Simulation summary

When NbSiC2 in No. 156 (ordered P3m1 structure with 12% unlike-atom pairs) is calculated with PBEsol, the atomic volume is 12 Å³ per atom.

When NaAgNi2O3 in No. 19 is calculated with PBE+U, the atomic volume is 13 Å³ per atom.

We ran LDA on Ti2GaAl in P4/mmm and found that its atomic volume is 15 Å³ per atom.

When trimanganese carbide in No. 63 (6 GPa) is calculated with PBE (remark: doubtful), the atomic volume is 9 Å³ per atom.

When indium fluoride in No. 221 (biaxially strained by -1.2% in the (001) plane) is calculated with r2SCAN, the atomic volume is 17 Å³ per atom. In experiments on unstrained InF3 (R-3c), the volume is 15.19 Å³/atom (diffraction).

When NaTiNI in No. 160 is calculated with revPBE, the atomic volume is 19 Å³ per atom.

When ordered AlAs0.5Sb0.5 in No. 160 is calculated with PET-MAD-S 1.6 (machine-learned potential), the atomic volume is 26 Å³ per atom.

We ran PBEsol on HfV3O8 in No. 47 (biaxially strained by +1.5% in the (001) plane) and found that its atomic volume is 11 Å³ per atom.